Simulation summary

SrTa2O6 [Pnma], on the r2SCAN structure
functional: G0W0@PBE
calculated lowest direct bandgap: 5.08 eV
expt.: band gap 4.4 eV (orthorhombic)

orthorhombic lithium indium disulfide, structure from r2SCAN relaxation
functional: HSE
calculated lowest direct bandgap: 3.32 eV
expt.: band gap 3.72 eV (orthorhombic wurtzite-type (beta-NaFeO2 type), single crystal, 80 K, optical absorption edge)

orthorhombic SiSe2 [Ibam], on the r2SCAN+rVV10 structure
functional: G0W0@PBE
calculated lowest direct bandgap: 3.53 eV

thorium oxide selenide [#129]
functional: r2SCANh
calculated lowest direct bandgap: 1.76 eV
expt.: band gap 1.65 eV (single crystal, single-crystal optical absorption)

CdO [Fm-3m]
functional: HSE
calculated lowest direct bandgap: 2.27 eV
expt.: smallest direct gap 2.22 eV (polycrystal, optical, degenerate n-type, annealed at 800 C, Burstein shifted, photocurrent spectroscopy)

defect chalcopyrite cadmium indium telluride, using the r2SCAN-rVV10 relaxed structure
functional: HISS
calculated lowest direct bandgap: 1.95 eV
expt.: smallest direct gap 1.25 eV

Ba2In2Se5 [Pbca]
functional: revPBE
calculated lowest direct bandgap: 1.45 eV

CsGdHgSe₃ [#63], using the r2SCAN-rVV10 relaxed structure
functional: PBE0
calculated lowest direct bandgap: 3.00 eV
expt.: band gap 2.54 eV (orthorhombic, single crystal, (010) face)